crystal; symmetry; system; functional; remark; result; expt.
Y2Cu4AlGe3; P-4m2; In substituting for Al, 1 in 4; DFT-PBEsol; -; density of states within about 0.4 eV of the Fermi level 0.326 states/eV per atom; -
LaZnAl; No. 129; gallium substitutional on aluminum (Ga_Al), site fraction 1/8; HSEsol; -; density of states within about 0.4 eV of the Fermi level 0.599 states/eV per atom; -
La8As5P; No. 82; -; DFT-PBEsol; -; "density of states within about 0.4 eV of the Fermi level 0.817 states/eV per atom; shear modulus (Hill average) 36.81 GPa; Young's modulus (Hill average) 93.81 GPa; elastic constant C11 137.2 GPa; elastic constant C12 37.59 GPa; elastic constant C13 35.59 GPa"; -
La2InGe2; No. 127; lead substitutional on indium (Pb_In), site fraction 1/6; DFT-HSE06; -; density of states within about 0.4 eV of the Fermi level 0.370 states/eV per atom; -
MnPtNi2; No. 119; zinc substitutional on manganese (Zn_Mn), site fraction 1/8; DFT-r2SCAN; -; "density of states within about 0.4 eV of the Fermi level 0.884 states/eV per atom; spin polarisation near the Fermi level -53.39 %; largest spin moment on one atom 3.843 μB"; -
2H-NbS2; -; scandium substitutional on niobium (Sc_Nb), dopant: Sc, 12.5%; rVV10; -; density of states within about 0.4 eV of the Fermi level 0.629 states/eV per atom; -
TaNiGe; No. 189; neutral nickel-on-tantalum antisite (Ni_Ta), 27-site supercell; DFT-r2SCAN; -; density of states within about 0.4 eV of the Fermi level 0.618 states/eV per atom; -
Ca2Au3InAl4; No. 115; mercury substitutional on indium (Hg_In), site fraction 1/4; rVV10; -; density of states within about 0.4 eV of the Fermi level 0.416 states/eV per atom; -
Zr10Si7; No. 162; -; DFT-HSE06; -; density of states within about 0.4 eV of the Fermi level 0.442 states/eV per atom; -
Ta; No. 227; -; DFT (LDA); -; density of states within about 0.4 eV of the Fermi level 0.979 states/eV per atom; -
CuAu-type NiPt; -; -; DFT-PBEsol; -; "density of states within about 0.4 eV of the Fermi level 1.511 states/eV per atom; spin polarisation near the Fermi level -32.31 %; largest spin moment on one atom 0.691 μB; orbital moment of the most magnetic element 0.018 μB"; Ni0.5Pt0.5 (alloy, Fm-3m): ordered moment 0.28 μB (for Ni, magnetic diffuse neutron scattering)
MgTiRh4Zn2; No. 123; cadmium substitutional on zinc (Cd_Zn) (site 1 of 2), site fraction 1/8; DFT-PBEsol; -; density of states within about 0.4 eV of the Fermi level 0.442 states/eV per atom; -
Pt3S2Se2Te2; No. 156; phosphorus substitutional on sulfur (P_S) (site 2 of 2), site fraction 1/8; optB88-vdW; -; density of states within about 0.4 eV of the Fermi level 0.293 states/eV per atom; -
Ti2Sn; No. 194; yttrium substitutional on tin (Y_Sn), site fraction 1/12; r2SCAN+SOC; doubtful: the average over energy may be far from the value at the Fermi level itself, and can even change the other way; density of states within about 0.4 eV of the Fermi level 0.869 states/eV per atom; -
Y4SbAsSe2; No. 10; germanium substitutional on antimony (Ge_Sb), site fraction 1/4; DFT-r2SCAN; -; density of states within about 0.4 eV of the Fermi level 0.324 states/eV per atom; -
Ni3In; P63/mmc; W substituting for In, 1 in 6; DFT-PBEsol; doubtful: the average over energy may be far from the value at the Fermi level itself, and can even change the other way; density of states within about 0.4 eV of the Fermi level 1.086 states/eV per atom; -
Sn2S3Te; P3m1; -; DFT-r2SCAN; -; density of states within about 0.4 eV of the Fermi level 0.200 states/eV per atom; -
Mg2IrZn2; No. 15; indium substitutional on zinc (In_Zn), site fraction 1/12; MS-B86bl; -; density of states within about 0.4 eV of the Fermi level 0.346 states/eV per atom; -
LuWO4; No. 13; -; HSE03; -; density of states within about 0.4 eV of the Fermi level 0.269 states/eV per atom; -
Co3Ga2Sn2; No. 12; -; HISS; -; "density of states within about 0.4 eV of the Fermi level 0.145 states/eV per atom; spin polarisation near the Fermi level 43.97 %; largest spin moment on one atom 1.677 μB"; -
Yb2PdIr3; No. 166; -; DFT-HSE06; -; density of states within about 0.4 eV of the Fermi level 0.393 states/eV per atom; -
NbRu2Al; No. 225; -; DFT (LDA); -; density of states within about 0.4 eV of the Fermi level 0.126 states/eV per atom; -
Sc2Hf3N4; No. 164; -; DFT-HSE06; -; density of states within about 0.4 eV of the Fermi level 0.224 states/eV per atom; -
Sc2Nb2BiAs; No. 63; -; r2SCAN-L; -; density of states within about 0.4 eV of the Fermi level 0.713 states/eV per atom; -
LaZr2Ga2; I4/mmm; neutral Ga-on-Zr antisite, 25-atom cell; r2SCAN+SOC; -; density of states within about 0.4 eV of the Fermi level 0.943 states/eV per atom; -
Ca2Au4Ga3Sn; No. 21; -; DFT-PBEsol; -; density of states within about 0.4 eV of the Fermi level 0.403 states/eV per atom; -
TiMo5Pt2; No. 115; -; DFT-HSE06; -; density of states within about 0.4 eV of the Fermi level 0.782 states/eV per atom; -
In5GaTe4Se2; No. 156; -; DFT (LDA); -; density of states within about 0.4 eV of the Fermi level 0.432 states/eV per atom; -
TaNbSn; No. 107; neutral niobium-on-tantalum antisite (Nb_Ta), 27-site supercell; AM05; -; density of states within about 0.4 eV of the Fermi level 0.545 states/eV per atom; -
PdMoP2; P63/mmc; neutral P-on-Pd antisite, 32-atom cell; DFT-r2SCAN; -; density of states within about 0.4 eV of the Fermi level 0.368 states/eV per atom; -
Ca3TaNb3N8; R-3m; P substituting for N (3-fold site), 6.25% P; DFT-r2SCAN; -; density of states within about 0.4 eV of the Fermi level 0.259 states/eV per atom; -
Ti2MoC2Si; P63mc; neutral Si-on-C antisite (next to 3 Mo and 3 Ti), 48-atom cell; MS-PBEl; -; density of states within about 0.4 eV of the Fermi level 0.316 states/eV per atom; -